Simulation summary

## AgCl11K12O6Rb12 (space group C2, no. 5)
r2SCAN+rVV10 results
volume: 30.4 Å³ per atom

## Rh4SbSc3Te3Ti (space group P-43m, no. 215)
r2SCAN+rVV10 results
volume: 20.0 Å³ per atom

## In2O12P3Y (space group Imma, no. 74)
DFT-r2SCAN results
volume: 11.3 Å³ per atom

## Al2FeRe2Ti (space group C2/m, no. 12)
DFT-r2SCAN results
volume: 14.2 Å³ per atom

## CuO24ScTi11 (space group P21/m, no. 11)
r2SCAN+U results
volume: 11.5 Å³ per atom

## B20 CoSi (space group P213)
DFT-r2SCAN results
volume: 10.5 Å³ per atom

## RuY2 (space group Pnnm, no. 58)
DFT-r2SCAN results
volume: 27.6 Å³ per atom

## PPd2 (space group Pa-3, no. 205)
DFT-r2SCAN results
volume: 15.8 Å³ per atom

## ZrPtSi (space group Pnma)
DFT-r2SCAN results
volume: 16.4 Å³ per atom
lab value: volume 16.17 Å³/atom (295 K, diffraction)

## ZrRu6AlC2 (space group Fm-3m)
DFT-HSE06 results
volume: 12.9 Å³ per atom

## Na5S6SbSe2W (space group P2, no. 3)
DFT-r2SCAN results
volume: 26.0 Å³ per atom

## N9W7 (space group P63/mcm, no. 193), without spin polarization
DFT-r2SCAN results
volume: 10.5 Å³ per atom

## HfS2Se2Zr (space group P3m1, no. 156)
r2SCAN+rVV10 results
volume: 24.0 Å³ per atom

## AlTe (space group P-3m1)
r2SCAN+rVV10 results
volume: 31.4 Å³ per atom

## ThCo (space group Cmcm)
DFT-r2SCAN results
volume: 20.4 Å³ per atom
lab value: volume 21.16 Å³/atom (diffraction)

## TmLuCl6 (space group C2/c)
DFT-r2SCAN results
volume: 30.8 Å³ per atom

## O3SnZr (space group P21/c, no. 14)
DFT-HSE06 results
volume: 14.2 Å³ per atom

## KNbO2 (space group R3m, no. 160)
DFT-r2SCAN results
volume: 12.7 Å³ per atom

## InTi2OTe2 (space group P4/mmm)
DFT-r2SCAN results
volume: 23.2 Å³ per atom

## GeRb2S3 (space group C2/m, no. 12)
r2SCAN+rVV10 results
volume: 30.0 Å³ per atom
lab value: volume 30.40 Å³/atom (296 K, diffraction)

## CoPTi (space group Pnma, no. 62)
DFT-r2SCAN results
volume: 12.0 Å³ per atom

## GdMg11AlSi11O36 (space group Pm)
DFT-r2SCAN results
volume: 8.4 Å³ per atom

## Cd3Al2Sn3As8 (space group P-42m)
r2SCAN+rVV10 results
volume: 26.6 Å³ per atom

## C8Cl3SSc4Zr6 (space group P-3m1, no. 164)
DFT-r2SCAN results
volume: 15.5 Å³ per atom